Simulation summary

| Compound | Space group | Case | Method | Calculated VBM–CBM gap [eV] | observed |
|---|---|---|---|---|---|
| WPtCu | P-6m2 | - | HSE06 | 0.00 | - |
| HfO4Zn2 | C2/m, monoclinic | - | HSE06 | 4.59 | - |
| L12 Ag3In | - | - | HSEsol | 0.00 | - |
| BaBr2CaF2 | P4mm, tetragonal | - | MS1 | 5.26 | - |
| Sr2AgAs | Fm-3m | - | HSE03 | 0.19 | - |
| copper aluminum disulfide | P3m1, trigonal | - | HSE06 | 2.36 | CuAlS2 (I-42d): band gap = 3.55 eV (as the free exciton's energy, at 10 or 77 K, by photoluminescence, on a single crystal) |
| As4Ga5Sb | I-4m2, tetragonal | - | HISS | 1.41 | - |
| SrPdO3 | P6322 | - | HSE06 | 3.32 | - |
| hexagonal iron germanide | P6/mmm, hexagonal | under uniaxial strain of -3.6% in the [1-100] direction | r²SCAN+rVV10 | 0.00 | unstrained FeGe (hexagonal kagome (CoSn type), P6/mmm): band gap = 0 eV (metallic, no gap) |
| AsNa2PRb4 | P-6m2, hexagonal | - | r²SCANh | 0.96 | - |
| PdAu | R-3m | - | PBEsol | 0.00 | - |
| Cd2S2TeZn | Imm2, orthorhombic | - | B1WC | 1.33 | - |
| N6Ti2W3Zr | P4/mmm, tetragonal | - | PBEsol+DMFT | 0.00 | - |
| AsNbO6Sn | P312, trigonal | - | HSE06 | 2.36 | - |
| AgAl2Hf2Ni3 | P-4m2, tetragonal | - | HSE06 | 0.00 | - |
| PbS5Sr4 | I4/m, tetragonal | - | HISS | 3.24 | - |